PBEsol run on Rh3RuCa2Si4 [P-4m2, #115], neutral ruthenium interstitial (Ru_i), 30-atom supercell, referenced to the pure elements finished: defect formation energy = 1.89 eV
r2SCAN run on Mn2VNb [P4/mmm, #123], magnesium substituting for manganese (Mg_Mn), 12.5% Mg doping finished: average DOS within approximately ±0.4 eV of the Fermi level = 0.546 states/eV per atom
r2SCAN run on Co7Rh3 [Cm, #8], ruthenium substituting for rhodium (Ru_Rh) (next to 10 Co and 2 Rh), 1 in every 9 substituted finished: average DOS within approximately ±0.4 eV of the Fermi level = 0.861 states/eV per atom, spin polarisation in the vicinity of the Fermi level = -52.88 %, total spin magnetic moment of the cell = 46.24 Bohr magnetons, maximum local spin moment = 2.062 Bohr magnetons
LDA run on HgZnSeTe [Pmn21], (110) surface, 7.7 Å film finished: EA = 4.21 eV
rVV10 run on GaCrSe3 [P21/m, #11] finished: magnetic moment = 0.60 μB per atom
HSE06 run on ZnO2 [Pa-3, #205] finished: calculated bandgap = 4.46 eV [experimental value: ZnO2 (Pa-3): band gap = 4.6 eV (nanostructure, optical absorption)]
r2SCAN run on Pd6La2P(0001) slab [R-3m, #166], 5.7 Å slab finished: average DOS within approximately ±0.2 eV of the Fermi level = 0.486 states/eV per atom
r²SCAN+rVV10 run on Mg3Pb4S7 [R-3m], neutral S vacancy (site 4 of 4), 42-atom cell, from the pure elements (remark: doubtful: it includes the strain energy of another functional's geometry) finished: defect formation energy = 3.96 eV
r²SCAN+D3(BJ) run on Hf4S5Se3 [P3m1] finished: calculated maximum gap around the Fermi energy = 0.996 eV, calculated electronic gap between occupied and empty levels = 0.996 eV
HSE06 run on PdIrLa4Te2 [P2/m, #10], neutral vacant lanthanum site (Vac_La) (next to 1 Ir, 2 Pd and 3 Te), periodic cell with 32 atoms finished: average DOS within approximately ±0.4 eV of the Fermi level = 0.515 states/eV per atom
optB86b-vdW run on SnClBr [Pnma, #62], neutral chlorine interstitial (Cl_i), 24-atom supercell, referenced to the pure elements (remark: doubtful: it includes the strain energy of another functional's geometry) finished: defect formation energy = 0.54 eV
HSE06 run on AlAu(0001) slab [P63/mcm, #193], 7.1 Å slab finished: calculated bandgap = 0.00 eV [experimental value: bulk AlAu (phase not stated): band gap = 0 eV (metallic, no gap)]
vdW-DF3-opt2 run on SnCuHf [P4/nmm, #129] finished: average DOS within approximately ±0.4 eV of the Fermi level = 0.418 states/eV per atom
HSE06 run on NiTi2As [P-1, #2], phosphorus substituting for arsenic (P_As), 1 in every 8 substituted finished: average DOS within approximately ±0.4 eV of the Fermi level = 0.502 states/eV per atom
r²SCAN+D3(BJ)-ATM run on CuLuO2 [P63/mmc, #194], neutral copper on the lutetium site (Cu_Lu), periodic cell with 32 atoms finished: total spin magnetic moment of the cell = 2 Bohr magnetons, maximum local spin moment = 0.799 Bohr magnetons
N12 run on WCa3N3(0001) slab [P63/m, #176], 7.5 Å slab (remark: doubtful: it includes the strain energy of another functional's geometry) finished: E_surf = 0.59 J/m2
PBEsol run on NaKRbSb(110) slab [F-43m, #216], 8.6 Å slab finished: EA = 1.98 eV
rVV10 run on Mo2TaSe6 [Cm, #8], sheet, N = 2 layers finished: average DOS within approximately ±0.2 eV of the Fermi level = 0.470 states/eV per atom
MS0 run on Cu4BaP2(110) slab [C2/m, #12], 7.6 Å slab (remark: doubtful: it includes the strain energy of another functional's geometry) finished: E_surf = 0.80 J/m2
PBEsol run on InSc2N3(010) slab [C2/c, #15], 4.8 Å slab finished: E_surf = 2.33 J/m2
r2SCAN run on Ga7Ni3 [Im-3m, #229], platinum substituting for nickel (Pt_Ni), 1 in every 12 substituted finished: average DOS within approximately ±0.4 eV of the Fermi level = 0.246 states/eV per atom
PBEsol run on Pt7Rh2(10-10) slab [P-31m, #162], 16.5 Å slab finished: E_surf = 2.44 J/m2
PBEsol run on TiZr4ScSi4 [P4/m, #83], gallium substituting for silicon (Ga_Si), 1 in every 16 substituted finished: energy of substitution = 0.82 eV
r2SCAN run on BaAu2GaSi [P4/nmm] finished: lattice constant a = 4.573 Å, lattice parameter c = 10.47 Å